## ordered KCl0.8I0.2 (R-3m), at 2 gigapascals
HSE06 hybrid DFT results
calculated band gap: 4.94 eV

## Zr3TaAl2C2 (P3m1), [0001] axis strained uniaxially by +1.5%
PW91 results
calculated band gap: 0.00 eV

## InGaSe2 (R3m), at 2 GPa
DFT-LDA results
calculated band gap: 0.24 eV

## Ag3Au3Sn2 (R-3m)
DFT (PBEsol) results
calculated band gap: 0.00 eV

## Ba2CoVO6 (Pmm2)
HSE06 hybrid DFT results
calculated band gap: 0.00 eV

## Tl4V2O7 (P-3m1), [1-100] axis strained uniaxially by -1%
DFT (PBE) results
calculated band gap: 2.57 eV

## ZnHfP2 (R3m), at 1 gigapascals
HSE06@PBE results
calculated band gap: 1.24 eV

## ordered MoSe1.5Te0.5 (P3m1), P3m1 ordered phase, 6% dissimilar pairs
HSE06@PBE results
calculated band gap: 1.13 eV
experiment: MoSe1.5Te0.5 (alloy, P63/mmc): optical gap = 1.42 eV (1 layer, photoluminescence peak)

## ZnY6Ag (P-6m2)
PW91 results
calculated band gap: 0.00 eV

## ScBa2NbO6 (P4/mmm), (001) plane strained biaxially by +4.5%
DFT (PBE) results
calculated band gap: 0.63 eV

## InSeBr (Pnma)
PBE+D3(BJ) results
calculated band gap: 1.13 eV

## CuAlCl4 (P2/m)
HSEsol results
calculated band gap: 3.53 eV
experiment: CuAlCl4 (P-42c): optical gap = 4.39 eV (powder, diffuse reflectance)

## LaAlO3 (Imma), ε = +2% along [001], all other strain components zero
vdW-DF results
calculated band gap: 3.93 eV
experiment: unstrained LaAlO3 (R-3c): band gap = 5.6 eV (single crystal, optical measurement)

## Mg4GeSiO8 (C2/m), on the lattice of Mg4SnSiO8
HSE06@PBE results
calculated band gap: 4.45 eV

## Nb6PtPd (P4/mmm), (110) plane strained biaxially by +1%
DFT (PBE) results
calculated band gap: 0.00 eV

## ordered In0.25Al0.75As (Amm2), (010) plane strained biaxially by -1.5%
DFT-LDA results
calculated band gap: 0.98 eV